DFT results

* TeSe2 (C2, monoclinic): r2SCAN+D3(BJ) volume 29.0 Å³ per atom
* Ga4N2PAs (R3m, rhombohedral): HISS density of states within about 0.2 eV of the Fermi level 0.046 states/eV per atom
* Pd2B (Pnnm), -1.2% biaxial strain in the (100) plane: HSE06 density of states within about 0.2 eV of the Fermi level 0.209 states/eV per atom, energy relative to the unstrained cell 1.872 meV/atom, mean in-plane stress, positive in tension -2.143 GPa
* Lu2NBi (P4/nmm, tetragonal): LDA volume 20.6 Å³ per atom
* Ga3AlPBi3 (Amm2, orthorhombic): LDA (remark: doubtful: it includes the strain energy of another functional's geometry) energy of formation 0.02 eV per atom
* intermetallic ZrPd3 (Pm-3m, cubic), in the unit cell of TiPd3: r²SCAN mean distance to the nearest neighbour 2.753 Å, mean distance from the Zr site to its 12 nearest neighbours 2.753 Å
* wurtzite InP, -2.4% equibiaxial strain in (11-20), other strain components zero: HSE06 calculated smallest direct gap 1.726 eV [measured: InP (P63mc): band gap = 1.42 eV (nanostructure, 300 K, photoluminescence)]
* intermetallic Be5Sc (P6/mmm, hexagonal): PBEsol volume 10.2 Å³ per atom
* lithium strontium phosphide (LiSrP) (P63/mmc, hexagonal): r²SCAN volume 22.2 Å³ per atom
* intermetallic LuScZnIn (I4/mmm, tetragonal), (110) plane strained biaxially by -3%: HSE06 calculated band gap 0.00 eV
* ordered Sn0.1Si0.3Ge0.6 (Cm, monoclinic): HSE06 volume 23.1 Å³ per atom
* AgLaOS (Cmme, orthorhombic), in the unit cell of LaAuOS: PBE0 calculated band gap 3.23 eV